DFT results

Calculations on NaCuS (space group P4/nmm, no. 129) with PET-OMat-S (machine-learned potential) yield an elastic stiffness c44 of 26.67 GPa, a Poisson's ratio from the Hill-averaged bulk and shear moduli of 0.278, an isotropic aggregate V_P of 4.659 km/s, a speed of sound (shear waves, polycrystal) of 2.583 km/s and a θ_D from the mean sound velocity of 333.8 K. With SevenNet-0 (machine-learned potential), we obtain for TiWCu2 (space group P4mm, no. 99) (remark: doubtful: it relaxed to a cell whose proportions differ from the given one's by over 8%) an elastic stiffness c44 of 70.44 GPa, a Poisson's ratio from the Hill-averaged bulk and shear moduli of 0.383, an isotropic aggregate V_P of 4.920 km/s, a speed of sound (shear waves, polycrystal) of 2.140 km/s and a θ_D from the mean sound velocity of 299.0 K. Calculations on HgPbBi2 (space group P3m1, no. 156) with PET-MAD-S 1.6 (machine-learned potential) yield an elastic stiffness c44 of 3.27 GPa, a Poisson's ratio from the Hill-averaged bulk and shear moduli of 0.409, an isotropic aggregate V_P of 2.243 km/s, a speed of sound (shear waves, polycrystal) of 0.879 km/s and a θ_D from the mean sound velocity of 86.80 K. Calculations on In7As6Sb (space group I-4m2, no. 119) with PET-OMAD-S (machine-learned potential) yield an elastic stiffness c44 of 32.43 GPa. With CHGNet 0.3.0 (machine-learned potential), we obtain for In6MoO12 (space group R-3, no. 148) an elastic stiffness c44 of 49.80 GPa, a Poisson's ratio from the Hill-averaged bulk and shear moduli of 0.369, an isotropic aggregate V_P of 5.256 km/s, a speed of sound (shear waves, polycrystal) of 2.397 km/s and a θ_D from the mean sound velocity of 344.3 K. Calculations on PbSrHf2O6 (space group P4/mmm, no. 123) with SevenNet-0 (machine-learned potential) yield an elastic stiffness c44 of 71.32 GPa, a Poisson's ratio from the Hill-averaged bulk and shear moduli of 0.278, an isotropic aggregate V_P of 5.709 km/s, a speed of sound (shear waves, polycrystal) of 3.168 km/s and a θ_D from the mean sound velocity of 433.2 K. Calculations on Hf2GeSiO8 (space group I-4m2, no. 119) with PET-OMat-S (machine-learned potential) yield an elastic stiffness c44 of 93.39 GPa, a Poisson's ratio from the Hill-averaged bulk and shear moduli of 0.303, an isotropic aggregate V_P of 6.877 km/s, a speed of sound (shear waves, polycrystal) of 3.657 km/s and a θ_D from the mean sound velocity of 540.4 K. Calculations on NiZnTe2 (space group R3m) with SevenNet-0 (machine-learned potential) yield an elastic stiffness c44 of 6.52 GPa, a Poisson's ratio from the Hill-averaged bulk and shear moduli of 0.404, an isotropic aggregate V_P of 2.986 km/s, a speed of sound (shear waves, polycrystal) of 1.196 km/s and a θ_D from the mean sound velocity of 135.8 K. Calculations on Ge11Sn (space group P3m1, no. 156) with GFN1-xTB (tight binding) yield an elastic stiffness c44 of 25.01 GPa. Calculations on TaTiN2 (space group P-6, no. 174) with PET-OMat-S (machine-learned potential) yield an elastic stiffness c44 of 149.4 GPa. With SevenNet-l3i5 (machine-learned potential), we obtain for RhCu (space group P-6m2) an elastic stiffness c44 of 46.48 GPa. With PET-MAD-S 1.6 (machine-learned potential), we obtain for TaWCN (space group R3m, no. 160) an elastic stiffness c44 of 90.51 GPa, a Poisson's ratio from the Hill-averaged bulk and shear moduli of 0.353, an isotropic aggregate V_P of 5.228 km/s, a speed of sound (shear waves, polycrystal) of 2.490 km/s and a θ_D from the mean sound velocity of 377.9 K. With PET-OMAD-S (machine-learned potential), we obtain for CdZnTiSe4 (space group I-4, no. 82) an elastic stiffness c44 of 14.29 GPa, a Poisson's ratio from the Hill-averaged bulk and shear moduli of 0.316, an isotropic aggregate V_P of 3.051 km/s, a speed of sound (shear waves, polycrystal) of 1.583 km/s and a θ_D from the mean sound velocity of 179.7 K. With PET-OMat-S+D3(BJ) (machine-learned potential), we obtain for TiSn3S7Se (space group P3m1, no. 156) an elastic stiffness c44 of 6.68 GPa and a Poisson's ratio from the Hill-averaged bulk and shear moduli of 0.278. Calculations on Zr2S3Se (space group P-3m1) with MACE-MPA-0+D3(BJ) (machine-learned potential) yield an elastic stiffness c44 of 7.02 GPa. With MACE-MPA-0 (machine-learned potential), we obtain for RuFe2Pd (space group P4/mmm, no. 123) an elastic stiffness c44 of 108.3 GPa. With PET-OMat-S (machine-learned potential), we obtain for Zn4S2SeTe (space group P3m1, no. 156) an elastic stiffness c44 of 22.14 GPa, a Poisson's ratio from the Hill-averaged bulk and shear moduli of 0.302, an isotropic aggregate V_P of 4.352 km/s, a speed of sound (shear waves, polycrystal) of 2.317 km/s and a θ_D from the mean sound velocity of 269.8 K. Calculations on Hf2ZrSnS8 (space group I-42m, no. 121) with MACE-MPA-0+D3(BJ) (machine-learned potential) (remark: doubtful: the cell is unstable against strain in DFT) yield an elastic stiffness c44 of 3.50 GPa and a Poisson's ratio from the Hill-averaged bulk and shear moduli of 0.439. With PBE, we obtain for SrCaBi (space group I4/mmm, no. 139) an elastic stiffness c44 of 16.63 GPa, a Poisson's ratio from the Hill-averaged bulk and shear moduli of 0.206, an isotropic aggregate V_P of 3.188 km/s, a speed of sound (shear waves, polycrystal) of 1.940 km/s and a θ_D from the mean sound velocity of 190.9 K. Calculations on TaNbC (space group P3m1, no. 156) with SevenNet-l3i5 (machine-learned potential) yield an elastic stiffness c44 of 75.76 GPa, a Poisson's ratio from the Hill-averaged bulk and shear moduli of 0.332, an isotropic aggregate V_P of 5.640 km/s, a speed of sound (shear waves, polycrystal) of 2.830 km/s and a θ_D from the mean sound velocity of 390.4 K. Calculations on hexagonal potassium bismuthide (space group P6_3/mmc, no. 194) with LDA yield an elastic stiffness c44 of 5.42 GPa, a Poisson's ratio from the Hill-averaged bulk and shear moduli of 0.280, an isotropic aggregate V_P of 2.795 km/s, a speed of sound (shear waves, polycrystal) of 1.545 km/s and a θ_D from the mean sound velocity of 149.1 K. With GFN1-xTB (tight binding), we obtain for ordered Sn0.4375Ge0.125Si0.4375 (space group P3m1, no. 156) an elastic stiffness c44 of 12.05 GPa, a Poisson's ratio from the Hill-averaged bulk and shear moduli of 0.354, an empirical Vickers hardness estimate of 2.612 GPa, an isotropic aggregate V_P of 4.116 km/s, a speed of sound (shear waves, polycrystal) of 1.954 km/s and a θ_D from the mean sound velocity of 218.5 K. Calculations on CdHgSe2 (space group P-4m2) with r2SCAN yield an elastic stiffness c44 of 21.33 GPa, a Poisson's ratio from the Hill-averaged bulk and shear moduli of 0.371, an isotropic aggregate V_P of 3.240 km/s, a speed of sound (shear waves, polycrystal) of 1.465 km/s and a θ_D from the mean sound velocity of 159.5 K. Calculations on HgCdC2O6 (space group R-3, no. 148) with MACE-MPA-0 (machine-learned potential) yield an elastic stiffness c44 of 14.71 GPa, a Poisson's ratio from the Hill-averaged bulk and shear moduli of 0.392, an isotropic aggregate V_P of 4.266 km/s, a speed of sound (shear waves, polycrystal) of 1.795 km/s and a θ_D from the mean sound velocity of 260.7 K. Calculations on ordered Mg0.5Zn0.5S (space group R3m, no. 160) with MACE-MPA-0 (machine-learned potential) yield an elastic stiffness c44 of 19.38 GPa, a Poisson's ratio from the Hill-averaged bulk and shear moduli of 0.332, an isotropic aggregate V_P of 5.675 km/s, a speed of sound (shear waves, polycrystal) of 2.846 km/s and a θ_D from the mean sound velocity of 340.7 K. With MACE-MPA-0 (machine-learned potential), we obtain for hcp scandium (space group P6_3/mmc, no. 194) an elastic stiffness c44 of 28.55 GPa, a Poisson's ratio from the Hill-averaged bulk and shear moduli of 0.210, an isotropic aggregate V_P of 5.019 km/s, a speed of sound (shear waves, polycrystal) of 3.042 km/s and a θ_D from the mean sound velocity of 345.5 K. In experiments on Sc (P63/mmc), the C44 is 27.2 GPa (α, close-packed hexagonal, single crystal, 300 K), the Poisson's ratio is 0.279 (polycrystal, 295 K), the longitudinal speed of sound is 5.57 km/s (polycrystal, transducer transit time), the transverse speed of sound is 3.07 km/s (polycrystal, transducer transit time) and the Debye temperature is 360 K (low-temperature value). With MACE-MPA-0 (machine-learned potential), we obtain for Sr2TiSnO6 (space group P4/mmm) an elastic stiffness c44 of 89.11 GPa. With r2SCAN, we obtain for fcc silver an elastic stiffness c44 of 45.12 GPa. Experiment gives it a C44 of 46.12 GPa (fcc, single crystal, 300 K). Calculations on Al2AsBi (space group P3m1, no. 156) with PET-MAD-S 1.6 (machine-learned potential) yield an elastic stiffness c44 of 25.28 GPa, a Poisson's ratio from the Hill-averaged bulk and shear moduli of 0.270, an isotropic aggregate V_P of 4.275 km/s, a speed of sound (shear waves, polycrystal) of 2.400 km/s and a θ_D from the mean sound velocity of 263.8 K. With MACE-MPA-0 (machine-learned potential), we obtain for Pd3Ag (space group I4/mmm, no. 139) an elastic stiffness c44 of 64.88 GPa and a Poisson's ratio from the Hill-averaged bulk and shear moduli of 0.349. Calculations on cadmium germanium nitride (space group P3m1, no. 156) with MACE-MPA-0 (machine-learned potential) yield an elastic stiffness c44 of 29.72 GPa. With MACE-MPA-0 (machine-learned potential), we obtain for LaRu2Zn (space group P6_3/mmc, no. 194) an elastic stiffness c44 of 23.58 GPa and a Poisson's ratio from the Hill-averaged bulk and shear moduli of 0.445.